Calculated properties

## Hg₅Sn (space group R32), -1.5% [0001] uniaxial strain
PBE results
lattice constant a: 5.967 Å
lattice constant c: 15.69 Å
density: 11.55 g/cm³
mean distance to the nearest neighbour: 3.241 Å
shortest distance from Hg to its first shell of neighbours: 3.238 Å
longest distance from Hg to its first shell of neighbours: 3.599 Å

## Sr₂RuNbO₆ (space group C2/m)
PBEsol results
lattice constant a: 9.682 Å
lattice constant b: 5.579 Å
lattice constant c: 5.617 Å
density: 6.250 g/cm³
mean distance to the nearest neighbour: 2.099 Å
β of the conventional cell: 125.4 °

## InGa₅N₆ (space group Cm), (001)-plane biaxial strain: -0.5%
PBEsol results
lattice constant a: 11.90 Å
lattice constant b: 3.216 Å
lattice constant c: 7.748 Å
density: 6.355 g/cm³
mean distance to the nearest neighbour: 1.954 Å
shortest distance from N to its first shell of neighbours: 1.915 Å

## HfZrNbN₃ (space group Imm2), -2% [100] uniaxial strain
PBEsol results
lattice constant a: 3.102 Å
lattice constant b: 4.463 Å
lattice constant c: 9.637 Å
density: 10.07 g/cm³
mean distance to the nearest neighbour: 2.208 Å
shortest distance from Hf to its first shell of neighbours: 2.172 Å

## CoCu₃SnP₁₀ (space group R3m)
PBE results
lattice constant a: 7.242 Å
lattice constant c: 17.81 Å

## spinel CuV₂S₄
PBEsol results
lattice constant a: 9.738 Å
density: 4.225 g/cm³
mean distance to the nearest neighbour: 2.254 Å
shortest distance from V to its first shell of neighbours: 2.381 Å
longest distance from V to its first shell of neighbours: 2.381 Å
observed: a = 9.824 Å (spinel), density 4.12 g/cm³ (spinel, X-ray density)

## SnGeSe₂, 2D sheet, -1% uniaxial strain along the shortest lattice vector
PBE results
lattice constant a: 4.067 Å
lattice constant b: 4.472 Å
mean distance to the nearest neighbour: 2.624 Å
height between the outermost atoms: 2.692 Å
shortest distance from Ge to its first shell of neighbours: 2.551 Å
longest distance from Ge to its first shell of neighbours: 2.675 Å

## MoReTe₄ (space group P6̄m2)
rev-vdW-DF2 results
lattice constant a: 3.605 Å
lattice constant c: 13.74 Å
density: 8.514 g/cm³
mean distance to the nearest neighbour: 2.726 Å
shortest distance from Mo to its first shell of neighbours: 2.749 Å
longest distance from Mo to its first shell of neighbours: 2.749 Å

## tin diselenide (SnSe₂), 2D sheet
PBE results
lattice constant a: 3.869 Å
mean distance to the nearest neighbour: 2.745 Å
height between the outermost atoms: 3.192 Å
shortest distance from Sn to its first shell of neighbours: 2.745 Å
longest distance from Sn to its first shell of neighbours: 2.745 Å

## FeB-type hafnium monosilicide (space group Pnma), +0.5% [100] uniaxial strain
PBE results
lattice constant a: 6.932 Å
lattice constant b: 3.784 Å
lattice constant c: 5.241 Å
density: 9.982 g/cm³
mean distance to the nearest neighbour: 2.589 Å
shortest distance from Hf to its first shell of neighbours: 2.708 Å
observed: HfSi (Pnma): a = 6.889, b = 3.772, c = 5.223 Å (diffraction, on the paper's own axes); unstrained HfSi (FeB type, Pnma): density 10.27 g/cm³

## TiCoPtAl (space group Pmmm)
PBE results
lattice constant a: 3.369 Å
lattice constant b: 4.031 Å
lattice constant c: 4.160 Å
density: 9.665 g/cm³
mean distance to the nearest neighbour: 2.627 Å
shortest distance from Ti to its first shell of neighbours: 2.627 Å

## HfZr₄TiN₆ (space group Cm), (100)-plane biaxial strain: -1.2%
PBE results
lattice constant a: 12.26 Å
lattice constant b: 3.116 Å
lattice constant c: 7.608 Å
density: 8.113 g/cm³
mean distance to the nearest neighbour: 2.226 Å
shortest distance from Zr to its first shell of neighbours: 2.230 Å

## Sr2PbZrO6 (space group Fm-3m), at 2.5 GPa
r²SCAN results
lattice constant a: 8.331 Å
density: 6.544 g/cm³
mean distance to the nearest neighbour: 2.237 Å
shortest distance from Pb to its first shell of neighbours: 2.114 Å
longest distance from Pb to its first shell of neighbours: 2.114 Å
change in volume: -1.599 %

## AlB3N2P2 (space group R3m), at 6 GPa
PBEsol results
lattice constant a: 3.014 Å
lattice constant c: 29.46 Å
density: 3.211 g/cm³
mean distance to the nearest neighbour: 1.778 Å
shortest distance from Al to its first shell of neighbours: 1.847 Å
longest distance from Al to its first shell of neighbours: 1.888 Å

## MgCr2O4 (space group I41/amd), +3% biaxial strain in the (001) plane
r²SCAN results
lattice constant a: 6.103 Å
lattice constant c: 7.908 Å
density: 4.336 g/cm³
mean distance to the nearest neighbour: 1.988 Å
shortest distance from Mg to its first shell of neighbours: 1.986 Å
longest distance from Mg to its first shell of neighbours: 1.986 Å
observed: unstrained MgCr2O4 (I41/amd): a = 5.892, c = 8.317 Å (diffraction); unstrained MgCr2O4 (spinel, Fd-3m): density 4.43 g/cm³ (given as specific gravity)

## manganese dioxide (MnO₂) (space group Fd3̄m)
PBEsol results
lattice constant a: 8.020 Å
density: 4.477 g/cm³
mean distance to the nearest neighbour: 1.900 Å
shortest distance from Mn to its first shell of neighbours: 1.900 Å
longest distance from Mn to its first shell of neighbours: 1.900 Å
observed: a = 8.04 Å (λ (spinel)); MnO2 (phase not stated): density 5.03 g/cm³ (298 K)

## HfSnS₄ (space group P3m1), (0001)-plane biaxial strain: -1%
PBE+D3(BJ) results
lattice constant a: 3.599 Å
lattice constant c: 11.74 Å
density: 5.367 g/cm³
mean distance to the nearest neighbour: 2.551 Å
shortest distance from Hf to its first shell of neighbours: 2.540 Å
longest distance from Hf to its first shell of neighbours: 2.541 Å

## CuO (space group P42/mmc), at 8 GPa
PBE results
lattice constant a: 2.885 Å
lattice constant c: 5.165 Å
density: 6.144 g/cm³
mean distance to the nearest neighbour: 1.936 Å
shortest distance from O to its first shell of neighbours: 1.936 Å
longest distance from O to its first shell of neighbours: 1.936 Å
observed: CuO (C2/c) at ambient pressure: density 6.4 g/cm³ (293 to 298 K)

## ScTaS₂ (space group P3̄m1), (112̄0)-plane biaxial strain: +1.5%
PBE results
lattice constant a: 3.339 Å
lattice constant c: 6.962 Å
density: 7.272 g/cm³
mean distance to the nearest neighbour: 2.571 Å
shortest distance from Ta to its first shell of neighbours: 2.557 Å
longest distance from Ta to its first shell of neighbours: 2.562 Å

## SnGeSi2O8 (space group Cmm2), +2.4% uniaxial strain along [100]
PBEsol results
lattice constant a: 6.276 Å
lattice constant b: 6.289 Å
lattice constant c: 5.722 Å
density: 5.522 g/cm³
mean distance to the nearest neighbour: 1.816 Å
shortest distance from Si to its first shell of neighbours: 1.775 Å

## WSnS₄ (space group Imma), +1% [010] uniaxial strain
r²SCAN results
lattice constant a: 6.768 Å
lattice constant b: 7.685 Å
lattice constant c: 10.62 Å
density: 5.178 g/cm³
mean distance to the nearest neighbour: 2.435 Å
shortest distance from Sn to its first shell of neighbours: 2.620 Å

## Ti₂CCl₂ MXene
rVV10 results
lattice constant a: 3.247 Å
lattice constant c: 8.630 Å
density: 3.765 g/cm³
mean distance to the nearest neighbour: 2.312 Å
observed: a = 3.228, c = 8.697 Å (powder XRD)

## W₂Mo₃N₅ (space group P6̄m2), (0001)-plane biaxial strain: -0.8%
PBEsol results
lattice constant a: 2.823 Å
lattice constant c: 14.34 Å
density: 12.17 g/cm³
mean distance to the nearest neighbour: 2.157 Å
shortest distance from N to its first shell of neighbours: 2.144 Å
longest distance from N to its first shell of neighbours: 2.204 Å

## ScTiInC (space group P-6m2)
PBEsol results
lattice constant a: 3.194 Å
lattice constant c: 14.63 Å
density: 5.645 g/cm³
mean distance to the nearest neighbour: 2.396 Å
shortest distance from Ti to its first shell of neighbours: 2.110 Å
longest distance from Ti to its first shell of neighbours: 2.110 Å

## W2MoSi6 (space group Fmmm), +1.5% uniaxial strain along [001]
PBEsol results
lattice constant a: 4.519 Å
lattice constant b: 7.802 Å
lattice constant c: 13.79 Å
density: 8.638 g/cm³
mean distance to the nearest neighbour: 2.585 Å
shortest distance from Mo to its first shell of neighbours: 2.601 Å

## Sn₄S₅Se₂Te (space group Cm)
PBEsol results
lattice constant a: 12.90 Å
lattice constant b: 7.534 Å
lattice constant c: 7.503 Å
density: 5.061 g/cm³
mean distance to the nearest neighbour: 2.627 Å
β of the conventional cell: 124.1 °

## BaPtP (space group P213), -1.5% uniaxial strain along [111]
PBEsol results
lattice constant a: 6.512 Å
density: 8.743 g/cm³
mean distance to the nearest neighbour: 2.606 Å
shortest distance from P to its first shell of neighbours: 2.343 Å
longest distance from P to its first shell of neighbours: 2.354 Å
mean transverse strain: 0.469 %
observed: unstrained BaPtP (cubic LaIrSi-type, P213): a = 6.533 Å (300 K, powder X-ray diffraction)

## Na₂CoNiO₄ (space group Pc)
PBE+U results
lattice constant a: 5.380 Å
lattice constant b: 5.846 Å
lattice constant c: 8.871 Å
β of the conventional cell: 127.3 °

## Ni₃Cu₃Sn₂ (space group Pm)
PBE results
lattice constant a: 4.558 Å
lattice constant b: 4.346 Å
lattice constant c: 5.526 Å
density: 9.164 g/cm³
mean distance to the nearest neighbour: 2.586 Å
β of the conventional cell: 90.10 °

## 24R-silicon carbide, (0001)-plane biaxial strain: +3%
PBEsol results
lattice constant a: 3.173 Å
lattice constant c: 60.09 Å
density: 3.049 g/cm³
mean distance to the nearest neighbour: 1.895 Å
shortest distance from Si to its first shell of neighbours: 1.894 Å
longest distance from Si to its first shell of neighbours: 1.932 Å
observed: unstrained SiC (21R, R3m): a = 3.073, c = 52.78 Å; unstrained SiC (6H, P63mc): density 3.21 g/cm³

## HfSnSSe₃ (space group P3m1), (0001)-plane biaxial strain: +1%
r²SCAN+D3(BJ) results
lattice constant a: 3.781 Å
lattice constant c: 12.20 Å
density: 6.225 g/cm³
mean distance to the nearest neighbour: 2.654 Å
shortest distance from Hf to its first shell of neighbours: 2.669 Å
longest distance from Hf to its first shell of neighbours: 2.672 Å

## PbSiGe₂ (space group P3m1), -1.6% [11̄00] uniaxial strain
PBEsol results
lattice constant a: 4.119 Å
lattice constant c: 13.88 Å
density: 6.127 g/cm³
mean distance to the nearest neighbour: 2.484 Å
shortest distance from Si to its first shell of neighbours: 2.352 Å
longest distance from Si to its first shell of neighbours: 2.686 Å